We ran LDA on A15 Mo$_3$Ir and found that its density of states N(E) averaged over approximately E$_F$ ± 0.4 eV is 1.120 states/eV per atom.
We ran r2SCAN on Ta$_4$BC (I422, no. 97) and found that its density of states N(E) averaged over approximately E$_F$ ± 0.4 eV is 0.408 states/eV per atom.
We ran LDA on HfTe$_2$ (hafnium(IV) telluride) (P$\bar{3}$m1, no. 164) ((0001) biaxial strain, ε$_∥$ = -2%) and found that its density of states N(E) averaged over approximately E$_F$ ± 0.4 eV is 0.323 states/eV per atom.
When a phosphorus atom occupying a sulfur lattice site (site 1 of 2) in GeSSe (P3m1, no. 156) (5.56% P substitution) is calculated with r2SCAN, the density of states N(E) averaged over approximately E$_F$ ± 0.4 eV is 0.187 states/eV per atom.
We ran TPSS on a germanium atom occupying an antimony lattice site (7-fold site) in Mo$_3$Sb$_7$ (trimolybdenum heptaantimonide) (Im$\bar{3}$m, no. 229) (1 of 28 replaced) (remark: doubtful) and found that its density of states N(E) averaged over approximately E$_F$ ± 0.4 eV is 0.723 states/eV per atom.
When a neutral vacancy on the silicon sublattice (site 5 of 10) in TiCoPd$_3$Si$_{10}$ (Cm, no. 8) (supercell of 45 atoms) is calculated with r2SCAN, the density of states N(E) averaged over approximately E$_F$ ± 0.4 eV is 0.388 states/eV per atom.
When As substituting for Ge (next to 3 Hf and 1 Sn) in SnHfGe2 (R3m) (7.14% As) is calculated with PBE (remark: doubtful: the average over energy may be far from the value at the Fermi level itself, and can even change the other way), the density of states N(E) averaged over approximately E$_F$ ± 0.4 eV is 0.274 states/eV per atom.
When TiW$_6$ (Fmmm, no. 69) is calculated with TPSS, the density of states N(E) averaged over approximately E$_F$ ± 0.4 eV is 0.608 states/eV per atom.
We ran PBEsol on a bismuth atom occupying a lead lattice site in A15 Nb$_3$Pb (1 of 8 replaced) (remark: doubtful) and found that its density of states N(E) averaged over approximately E$_F$ ± 0.4 eV is 1.011 states/eV per atom.
We ran r2SCAN on ordered W$_{0.5}$Mo$_{0.5}$N (P3m1, no. 156) and found that its density of states N(E) averaged over approximately E$_F$ ± 0.4 eV is 0.342 states/eV per atom.
We ran PBE on Ir$_3$Pd (Pm$\bar{3}$m, no. 221) and found that its density of states N(E) averaged over approximately E$_F$ ± 0.4 eV is 1.485 states/eV per atom, its maximum zone-centre vibrational frequency of the computational cell is 207.7 cm^-1, its ħω_p (directional average) is 8.033 eV, its direction-averaged ρλ is 3.737 10⁻¹⁶ Ω m², its mixing energy relative to Pd and Ir in the Fm$\bar{3}$m structure is 182.4 meV per atom and its Voigt–Reuss–Hill shear modulus is 141.2 GPa.
When a neutral vacancy on the antimony sublattice in Ge$_2$SbGaTe$_5$ (P3m1, no. 156) (supercell of 36 atoms) is calculated with vdW-DF-cx (remark: doubtful), the density of states N(E) averaged over approximately E$_F$ ± 0.4 eV is 0.399 states/eV per atom.
When a neutral molybdenum-on-tantalum antisite defect in TaMoS$_3$Se (P3m1, no. 156) (supercell of 24 atoms) is calculated with r2SCAN+rVV10, the density of states N(E) averaged over approximately E$_F$ ± 0.4 eV is 0.279 states/eV per atom.
We ran PBEsol on Mo$_6$TlSe$_8$ (R$\bar{3}$, no. 148) and found that its density of states N(E) averaged over approximately E$_F$ ± 0.4 eV is 0.519 states/eV per atom.
When P substituting for Se in WTaS3Se (P3m1) (1 in 4) is calculated with PBE+D3(BJ) (remark: doubtful), the density of states N(E) averaged over approximately E$_F$ ± 0.4 eV is 0.472 states/eV per atom.
When Pb substituting for Sn in Hf2CSn MAX phase (P63/mmc) (12.5% Pb) is calculated with RPBE (remark: doubtful), the density of states N(E) averaged over approximately E$_F$ ± 0.4 eV is 0.360 states/eV per atom.
We ran PBEsol on Li substituting for Mg in MgPd5P (P4/mmm) (1 in 4) and found that its density of states N(E) averaged over approximately E$_F$ ± 0.4 eV is 0.381 states/eV per atom.
We ran RPBE on a nitrogen atom occupying a carbon lattice site (site 2 of 3) in HfTaNbC$_3$ (Imm2, no. 44) (16.7% N substitution) and found that its density of states N(E) averaged over approximately E$_F$ ± 0.4 eV is 0.273 states/eV per atom.
We ran LDA on CaF2-type cobalt disilicide and found that its density of states N(E) averaged over approximately E$_F$ ± 0.4 eV is 0.360 states/eV per atom.
When Sc$_8$Te (P$\bar{6}$2m, no. 189) is calculated with LAK, the density of states N(E) averaged over approximately E$_F$ ± 0.4 eV is 0.917 states/eV per atom.
We ran PBEsol on a germanium atom occupying a phosphorus lattice site in BaAl$_2$P$_2$ (P6$_3$/mmc, no. 194) (25% Ge substitution) and found that its density of states N(E) averaged over approximately E$_F$ ± 0.4 eV is 0.299 states/eV per atom.
When a neutral Ir-site vacancy (VIr) in IrCoCu₂Al₄ (Cmm2) (32-atom cell) is calculated with PW91 (remark: doubtful: the average over energy may be far from the value at the Fermi level itself, and can even change the other way), the density of states N(E) averaged over approximately E$_F$ ± 0.4 eV is 0.201 states/eV per atom.
When a neutral niobium-on-molybdenum antisite defect (site 2 of 3) in NbMo$_3$S$_8$ (Pmm2, no. 25) (supercell of 24 atoms) is calculated with r2SCAN+D3(BJ) (remark: doubtful), the density of states N(E) averaged over approximately E$_F$ ± 0.4 eV is 0.338 states/eV per atom.
When an antimony atom occupying a tin lattice site in Nb$_2$CSn MAX phase (25% Sb substitution) is calculated with PBEsol, the density of states N(E) averaged over approximately E$_F$ ± 0.4 eV is 0.487 states/eV per atom.
We ran revPBE on Hf4TiN5 (R-3m) and found that its density of states N(E) averaged over approximately E$_F$ ± 0.4 eV is 0.340 states/eV per atom.
When Co$_2$B (dicobalt boride) (I4/mcm, no. 140) is calculated with LDA, the density of states N(E) averaged over approximately E$_F$ ± 0.4 eV is 1.132 states/eV per atom, the spin polarisation near the Fermi level is -46.41 % and the largest local magnetic moment (spin contribution) is 0.911 μB. Experimentally, it has an ordered moment of 0.81 μB (single crystal, for Co, magnetometry).
We ran optB88-vdW on Ta substituting for Nb (site 1 of 2) in monoclinic NbTe2 (C2/m) (1 in 9) and found that its density of states N(E) averaged over approximately E$_F$ ± 0.4 eV is 0.435 states/eV per atom.
When cadmium at a substitutional site in fcc indium metal (1 of 27 replaced) is calculated with PBEsol, the density of states N(E) averaged over approximately E$_F$ ± 0.4 eV is 0.449 states/eV per atom.
When the (10$\bar{1}$0) face of CoAl (cobalt monoaluminide) (P6$_3$/mmc, no. 194) (7.0 Å thick film) is calculated with PBE (remark: doubtful: the cells may differ in a second way, such as a distortion that only some of them made, so their differences needn't come from the stated change), the density of states N(E) averaged over approximately E$_F$ ± 0.4 eV is 0.930 states/eV per atom, the spin polarisation near the Fermi level is -24.07 % and the largest local magnetic moment (spin contribution) is 0.674 μB.
We ran LDA on Ta (Im-3m) and found that its density of states N(E) averaged over approximately E$_F$ ± 0.4 eV is 1.336 states/eV per atom.
When ScZnSi (P$\bar{6}$m2, no. 187) is calculated with PBE, the density of states N(E) averaged over approximately E$_F$ ± 0.4 eV is 0.432 states/eV per atom.
When a neutral magnesium-on-tin antisite defect in C15b Laves phase MgCu$_4$Sn (supercell of 24 atoms) is calculated with r2SCAN, the density of states N(E) averaged over approximately E$_F$ ± 0.4 eV is 0.314 states/eV per atom.